Formula, Space group, Case, Theory, Result, experiment
trigonal Ba2S6TiV, "P-3m1, no. 164", -1% biaxial strain in the (0001) plane, GGA-PBEsol, largest spin moment on one atom 0.321 μB, -
ClCrO, -, ultrathin sheet, revPBE, largest spin moment on one atom 2.614 μB, -
trigonal Cs4O12V5, "P-3m1, no. 164", -, r2SCAN meta-GGA, largest spin moment on one atom 2.460 μB, -
monoclinic Ag3FeO8P2, "C2/m, no. 12", -, PBE+U, largest spin moment on one atom 4.370 μB, -
monoclinic AgCr2CuO4, "C2/m, no. 12", +4.5% shear strain between [100] and [010], DFT-LDA, largest spin moment on one atom 2.715 μB; energy relative to the unstrained cell 1.688 meV/atom; shear stress 1.107 GPa, -
rhombohedral Fe2O6PbSn, "R3, no. 146", -, TPSS, largest spin moment on one atom 3.776 μB, -
hexagonal MoSe4V, "P-6m2, no. 187", -, rev-vdW-DF2, largest spin moment on one atom 0.835 μB, -
tetragonal GaLa2O6Ti, "P4/mmm, no. 123", at 10 GPa, r2SCAN+D3(BJ)-ATM, largest spin moment on one atom 0.368 μB, -
hexagonal CsI3Mn, "P63/mmc, no. 194", +3% biaxial strain in the (0001) plane, revTPSS, largest spin moment on one atom 4.341 μB, "unstrained CsI3Mn (P63/mmc): ordered moment = 3.7 μB (for Mn, at a low temperature, by neutron scattering)"
orthorhombic Cd2CuO4Zn, "Amm2, no. 38", -, r2SCAN+D4, largest spin moment on one atom 0.649 μB, -
orthorhombic HfNbO8VW, "Pmmm, no. 47", -, HSE06 hybrid DFT, largest spin moment on one atom 1.525 μB, -
trigonal Mn4Nb2O9, "P-3c1, no. 165", -, r2SCAN meta-GGA, largest spin moment on one atom 4.490 μB, "ordered moment = 5 μB (ordered corundum, for Mn)"
cubic FeO6Pb2Ta, "Fm-3m, no. 225", spins alternating (111) planes, GGA-PBEsol, largest spin moment on one atom 3.761 μB; energy relative to the ferromagnetic start -113.0 meV per Fe atom, "FeO6Pb2Ta (alloy, R3m): ordered moment = 3.08 μB (for Fe, 10 K, neutron powder diffraction)"
tetragonal BrGdO, "P4/nmm, no. 129", -, LAK, largest spin moment on one atom 6.703 μB, -
colquiriite-type CaF6FeLi, -, -, r2SCAN meta-GGA, largest spin moment on one atom 4.290 μB, -
monoclinic NaS2V, "C2/m, no. 12", +3% biaxial strain in the (001) plane, GGA-PBEsol, "largest spin moment on one atom 1.618 μB; energy relative to the unstrained cell 10.36 meV/atom; mean in-plane stress, positive in tension 3.031 GPa", -